tetragonal HfZrSi$_{2}$O$_{8}$ (space group I$\bar{4}$m2), under +4.5% shear between [110] and [001]
functional: GGA-PBE
remark: doubtful
hole mass (harmonic mean over directions): 2.306 m_e

GaScAl2O6 (space group Imm2)
functional: GGA-PBEsol
volume: 9.3 Å³ per atom

orthorhombic TiSi (titanium silicide) (space group Cmmm), uniaxial [001] strain of -2%
functional: GGA-PBEsol
longest distance from Ti to its first shell of neighbours: 2.791 Å
mean transverse strain: 0.809 %

orthorhombic BaSrCoO$_{3}$ (barium strontium cobalt oxide) (space group Imm2), at 3 GPa
functional: GGA-PBEsol
lattice constant a: 3.749 Å
lattice constant b: 3.752 Å
lattice constant c: 12.62 Å
density: 6.209 g/cm³
mean distance to the nearest neighbour: 2.119 Å
mean distance from the Co site to its 4 nearest neighbours: 1.892 Å

monoclinic Pb$_{2}$MoO$_{5}$ (lead molybdenum oxide) (space group C2/m), uniaxial [010] strain of +1%
functional: PET-OMat-S (machine-learned potential)
volume: 18.5 Å³ per atom
observed: unstrained Pb2MoO5 (C2/m): volume 16.98 Å³/atom (diffraction)

cubic intermetallic IrIn (space group Pm$\bar{3}$m)
functional: GGA-PBE
remark: without LO-TO splitting
highest zone-center phonon frequency: 152 cm⁻¹

monoclinic Hf$_{5}$ZrCN$_{5}$ (space group Cm)
functional: PET-OMat-S (machine-learned potential)
remark: without LO-TO splitting
highest zone-center phonon frequency: 613 cm⁻¹

tetragonal GeSc$_{2}$Se$_{2}$Te$_{2}$ (space group I$\bar{4}$m2), biaxial ε$_{∥}$ = -1.2%, (001) plane
functional: r²SCAN
theoretical band gap: 0.52 eV